Ag2CuAlSe4 (I-4), +3.6% uniaxial strain parallel to [001]
functional: r2SCAN meta-GGA
a-axis lattice constant: 5.740 angstrom
cell length c: 11.58 angstrom
D_calc: 5.415 g cm⁻³
⟨dNN⟩: 2.443 angstrom
shortest bond length from Ag to its first coordination sphere: 2.596 angstrom
longest Ag–X distance (X = first-shell neighbor): 2.605 angstrom

Zn4Cu3 (I4/mmm), +1.5% uniaxial strain parallel to [110]
functional: r2SCAN meta-GGA
a-axis lattice constant: 3.001 angstrom
cell length c: 19.91 angstrom
D_calc: 8.375 g cm⁻³
⟨dNN⟩: 2.512 angstrom
shortest bond length from Cu to its first coordination sphere: 2.500 angstrom
longest Cu–X distance (X = first-shell neighbor): 3.001 angstrom

CsRb2CdF5 (Immm), -0.75% biaxial strain parallel to (100)
functional: HSE06 hybrid DFT
a-axis lattice constant: 4.458 angstrom
unit-cell parameter b: 6.568 angstrom
cell length c: 13.09 angstrom
D_calc: 4.430 g cm⁻³
⟨dNN⟩: 2.465 angstrom
shortest bond length from Rb to its first coordination sphere: 2.734 angstrom

ordered Ba0.5Sr0.5WO4 (I-4)
functional: HSE06 hybrid DFT
a-axis lattice constant: 5.565 angstrom
cell length c: 12.36 angstrom
D_calc: 6.253 g cm⁻³
⟨dNN⟩: 1.933 angstrom

FeCo2Ni (I-4m2)
functional: DFT (PBEsol)
a-axis lattice constant: 3.492 angstrom
cell length c: 6.929 angstrom
D_calc: 9.135 g cm⁻³
⟨dNN⟩: 2.460 angstrom
shortest bond length from Ni to its first coordination sphere: 2.460 angstrom
longest Ni–X distance (X = first-shell neighbor): 2.469 angstrom

Ti3Pd5 (P4/mmm)
functional: r2SCAN meta-GGA
a-axis lattice constant: 3.275 angstrom
cell length c: 11.45 angstrom
D_calc: 9.135 g cm⁻³
⟨dNN⟩: 2.659 angstrom
shortest bond length from Pd to its first coordination sphere: 2.608 angstrom
longest Pd–X distance (X = first-shell neighbor): 3.275 angstrom
measured: a = 3.263, c = 11.436 Å (tetragonal tP8)

Ba4Sr3MgSi4 (Pm)
functional: HSE06 hybrid DFT
a-axis lattice constant: 8.472 angstrom
unit-cell parameter b: 5.093 angstrom
cell length c: 9.478 angstrom
D_calc: 3.854 g cm⁻³
⟨dNN⟩: 3.207 angstrom
β angle of the conventional unit cell: 91.67 deg

B19 WIr, +1.2% uniaxial strain parallel to [001]
functional: r2SCAN meta-GGA
a-axis lattice constant: 4.436 angstrom
unit-cell parameter b: 2.763 angstrom
cell length c: 4.884 angstrom
D_calc: 20.86 g cm⁻³
⟨dNN⟩: 2.716 angstrom
shortest bond length from Ir to its first coordination sphere: 2.716 angstrom
measured: WIr (Pmma): a = 4.452, b = 2.76, c = 4.811 Å (on the paper's own axes)

Li3Zn (Fm-3m)
functional: DFT (PBEsol)
a-axis lattice constant: 6.335 angstrom
D_calc: 2.252 g cm⁻³
⟨dNN⟩: 2.743 angstrom

YSc2InN (P4/mmm)
functional: r2SCAN meta-GGA
a-axis lattice constant: 4.511 angstrom
cell length c: 4.748 angstrom
D_calc: 5.286 g cm⁻³
⟨dNN⟩: 2.466 angstrom

Zr2TiBi (Cmcm), -2.25% uniaxial strain parallel to [001]
functional: DFT (PBEsol)
a-axis lattice constant: 3.988 angstrom
unit-cell parameter b: 20.12 angstrom
cell length c: 4.331 angstrom
D_calc: 8.399 g cm⁻³
⟨dNN⟩: 2.886 angstrom
shortest bond length from Zr to its first coordination sphere: 2.952 angstrom

Fe3PtNi4 (Pmmm)
functional: DFT (PBEsol)
a-axis lattice constant: 2.555 angstrom
unit-cell parameter b: 5.038 angstrom
cell length c: 7.107 angstrom
D_calc: 10.84 g cm⁻³
⟨dNN⟩: 2.486 angstrom

CsPbCO3H (P-6m2), P = 4.5 GPa
functional: r2SCAN meta-GGA
a-axis lattice constant: 5.326 angstrom
cell length c: 4.692 angstrom
D_calc: 5.779 g cm⁻³
⟨dNN⟩: 1.828 angstrom
shortest bond length from C to its first coordination sphere: 1.289 angstrom
longest C–X distance (X = first-shell neighbor): 1.289 angstrom

ordered Bi2S1.5Te1.5 (R3m)
functional: r2SCAN+D3(BJ)
a-axis lattice constant: 4.194 angstrom
cell length c: 59.45 angstrom
D_calc: 7.234 g cm⁻³
⟨dNN⟩: 2.955 angstrom

YZn2Al (Cmcm)
functional: r2SCAN meta-GGA
a-axis lattice constant: 4.409 angstrom
unit-cell parameter b: 10.33 angstrom
cell length c: 6.496 angstrom
D_calc: 5.539 g cm⁻³
⟨dNN⟩: 2.669 angstrom

Sr2MgPd4Sb3 (P-4m2)
functional: r2SCAN meta-GGA
a-axis lattice constant: 4.592 angstrom
cell length c: 10.82 angstrom
D_calc: 7.210 g cm⁻³
⟨dNN⟩: 2.817 angstrom

Ti3Si4C7 (R3m), P = 4.5 GPa
functional: r2SCAN meta-GGA
a-axis lattice constant: 3.142 angstrom
cell length c: 55.28 angstrom
D_calc: 3.585 g cm⁻³
⟨dNN⟩: 1.914 angstrom
shortest bond length from Si to its first coordination sphere: 1.870 angstrom
longest Si–X distance (X = first-shell neighbor): 1.913 angstrom

4H-gallium selenide
functional: r2SCAN+D3(BJ)
a-axis lattice constant: 3.754 angstrom
cell length c: 32.19 angstrom
D_calc: 5.027 g cm⁻³
⟨dNN⟩: 2.443 angstrom
measured: a = 3.755, c = 31.99 Å (4-layer polytype, crystal structure determination); GaSe (phase not stated): density 5.03 g/cm³ (298 K)

krypton (P63/mmc), +1% uniaxial strain parallel to [1-100]
functional: HSE06+D3
a-axis lattice constant: 4.317 angstrom
cell length c: 6.990 angstrom
D_calc: 2.484 g cm⁻³
⟨dNN⟩: 4.273 angstrom
shortest bond length from Kr to its first coordination sphere: 4.273 angstrom
longest Kr–X distance (X = first-shell neighbor): 4.317 angstrom
measured: Kr (P63/mmc): a = 4 Å (film, 26 K); unstrained Kr (solid, Fm-3m): density 3.09 g/cm³ (solid, cryogenic)

cobalt phosphorus trisulfide (C2/m)
functional: r2SCAN+rVV10
a-axis lattice constant: 5.732 angstrom
unit-cell parameter b: 9.922 angstrom
cell length c: 6.408 angstrom
D_calc: 3.551 g cm⁻³
β angle of the conventional unit cell: 107.2 deg
measured: a = 5.901 Å (on the paper's own axes)

Hf2NiCu3AlGa (P3m1), +1.5% biaxial strain in the (0001) plane
functional: r2SCAN meta-GGA
a-axis lattice constant: 4.201 angstrom
cell length c: 15.67 angstrom
D_calc: 9.749 g cm⁻³
⟨dNN⟩: 2.531 angstrom
shortest bond length from Ga to its first coordination sphere: 2.493 angstrom
longest Ga–X distance (X = first-shell neighbor): 2.556 angstrom

TaCr4Al3 (P4/mmm)
functional: DFT (PBEsol)
a-axis lattice constant: 3.056 angstrom
cell length c: 11.87 angstrom
D_calc: 7.037 g cm⁻³
⟨dNN⟩: 2.617 angstrom

AgCu2O4 (Imma), -1% biaxial strain parallel to (010)
functional: r2SCAN meta-GGA
remark: doubtful: two programs disagree under PBEsol
a-axis lattice constant: 5.927 angstrom

Sn2Si4C5Ge (Pmm2), at 10 GPa
functional: r2SCAN meta-GGA
a-axis lattice constant: 3.251 angstrom
unit-cell parameter b: 10.11 angstrom
cell length c: 4.648 angstrom
D_calc: 5.245 g cm⁻³
⟨dNN⟩: 1.960 angstrom
shortest bond length from Ge to its first coordination sphere: 2.225 angstrom